We ran HSE06 hybrid DFT on SnMnAg$_2$Se$_4$ (#121) (lattice parameters set to Ag$_2$CdSnSe$_4$ values) and found that its largest local magnetic moment (spin contribution) is 4.597 μB.
We ran r2SCAN-L on CrSr$_2$O$_2$Cl$_2$ (#139) (lattice parameters set to Sr$_2$CoO$_2$Cl$_2$ values) and found that its largest local magnetic moment (spin contribution) is 3.524 μB.
We ran M08-HX on Zn5NiO6 (C2/m) (+1.5% shear strain between [100] and [010]) and found that its largest local magnetic moment (spin contribution) is 1.775 μB.
We ran DFT (PBEsol) on AlB2-type MnB$_2$ (strained +1.12% in shear between [0001] and [11-20]) (remark: doubtful: the result may have an error that comes from the set-up or the analysis) and found that its largest local magnetic moment (spin contribution) is 2.127 μB. As measured, unstrained MnB2 (P6/mmm) has an ordered moment of 2.6 μB (for Mn, by neutron diffraction).
We ran LC-ωPBE on FeF$_4$ (#65) (+1.5% strain along the [100] axis, no transverse cell relaxation) (remark: not the ground state) and found that its largest local magnetic moment (spin contribution) is 3.247 μB.
We ran HSE12s on Cu$_3$Ni (#221) (lattice parameters set to NiPt$_3$ values) and found that its largest local magnetic moment (spin contribution) is 1.726 μB.
When SnMnBa (#129) is calculated with TASK, the largest local magnetic moment (spin contribution) is 4.409 μB.
When ZrNiO$_3$ (#148) (biaxial ε$_∥$ = +0.5%, (10-10) plane) is calculated with r2SCAN+rVV10, the largest local magnetic moment (spin contribution) is 1.686 μB, the total energy per atom referenced to zero strain is 0.418 meV/atom and the half-trace of the in-plane stress tensor (compression negative) is 1.193 GPa.